* TaAs2 in C2/m: DFT-PBEsol bulk modulus B 147 GPa
* hexagonal close-packed ruthenium, under 9 GPa pressure: PET-OMAD-S (machine-learned potential) bulk modulus B 362 GPa; vs observed: Ru (P63/mmc) at ambient pressure: bulk modulus 327.1 GPa
* cubic magnesium stannide: PET-OMAD-S (machine-learned potential) bulk modulus B 43 GPa; vs observed: bulk modulus 41.3 GPa (Voigt average from measured stiffnesses)
* cubic scandium monoselenide in No. 225, same cell size and shape as ScS: DFT-PBEsol bulk modulus B 160 GPa
* hexagonal KNbO2 in No. 194: PET-OMAD-S (machine-learned potential) bulk modulus B 143 GPa
* half-Heusler CuMgSb in No. 216: DFT-PBEsol bulk modulus B 75 GPa
* rock-salt SrTe in Fm-3m: DFT-PBEsol bulk modulus B 36 GPa; vs observed: bulk modulus 40 GPa (powder, high-pressure X-ray diffraction)
* cubic ordered Ta0.5Nb0.5 in No. 221: DFT-PBEsol bulk modulus B 196 GPa